First-principles data

1. Cd₄Ga₂HgSe₈ [No. 3]: r2SCAN+rVV10 enthalpy of formation -0.64 eV/atom
2. BeRh₂V(331) slab [No. 225]: r2SCAN electron work function 4.63 eV
3. zinc tin arsenide [No. 115]: r2SCAN+rVV10 enthalpy of formation -0.25 eV/atom [observed: ZnSnAs2 (I-42d): formation enthalpy -58.6 kJ/mol]
4. Cr3Si-type HgZr₃: r2SCAN+rVV10 crystallographic density D_x 9.15 g/cc, energy relative to competing phases -76 meV/atom, E_coh 4.91 eV/atom, DOS(E_F) 0.71 per eV per atom
5. Co₈Ni₃ [No. 12], interstitial Be (Beᵢ): r2SCAN binding energy E_b of one inserted Be atom -2.12 eV, relaxation volume Ω_rel of an interstitial beryllium atom 10.4 Å^3, total magnetic moment of the cell with one extra Be atom relative to the pristine cell -0.74 μ_B
6. calcium scandate [No. 227]: r2SCAN+rVV10 volume per atom 13.2 Å³/atom [observed: CaSc2O4 (Pnma): volume 11.80 Å³/atom (diffraction)]
7. Hg₇PbS₁₆Zn₈ [No. 1]: r2SCANh enthalpy of formation -0.59 eV/atom
8. BaGa₃Ir [No. 74]: r2SCAN enthalpy of formation -0.59 eV/atom
9. Ni8Zn [P-31m]: r2SCAN+rVV10 bulk elastic modulus 210 GPa
10. ThNI [R-3m]: r2SCAN+D4 magnetic moment 0.00 μB per atom
11. SrCaF4 [P4/mmm]: r2SCAN+rVV10 magnetic moment 0.00 μB per atom
12. AuCu3-type lanthanum tristannide(111) slab, slab: large: RPBE fluorine adsorption energy calculated with the RPBE functional -1.51 eV
13. LaRhSb [No. 62]: r2SCAN bulk elastic modulus 98 GPa
14. Gd16Bi15SbO48 [R3]: r2SCAN enthalpy of formation -2.45 eV/atom
15. As₂Cl₃Cs₁₀IS₈(100) slab [No. 8]: r2SCAN (remark: perhaps lowered by a distortion) surface energy γ 0.16 J/m2
16. erbium selenite [No. 2]: r2SCAN energy of the self-trapped hole level above the valence band maximum 1.76 eV, hole self-trapping energy 0.642 eV
17. Ni₂Se₃Sn [No. 164]: LDA bulk elastic modulus 76 GPa
18. HfN₆Sc₅ [No. 12]: r2SCAN enthalpy of formation -2.19 eV/atom
19. N₂TiZr(101̄4) slab [No. 166]: r2SCAN electron work function 2.36 eV
20. As₂La₂Y [No. 166]: r2SCAN crystallographic density D_x 5.53 g/cc, energy relative to competing phases 65 meV/atom, E_coh 4.95 eV/atom, DOS(E_F) 0.28 per eV per atom
21. Cu₂NdSi₂ [No. 139]: r2SCAN enthalpy of formation -0.63 eV/atom
22. Ca4Sb2Te [I-42d]: the study of doping limits (r2SCAN+rVV10, against HSE06's band edges) p-type pinning level E_pin − E_VBM -0.05 eV, n-type doping limit (E_CBM − E_F) 0.92 eV, lower of the n-type and p-type doping limits -0.05 eV
23. GePtSe [No. 29], temperature: 300, carriers: electrons, doping: 19: strained cells' stresses (r2SCAN+rVV10) AMSET input longitudinal modulus 246 GPa
24. C₂CoSc(001) slab [No. 129]: r2SCAN (remark: on (001), with the saddle 0.01 eV below the gas) NH₃ dissociation barrier starting from the gas-phase molecule at the r2SCAN level 0.00 eV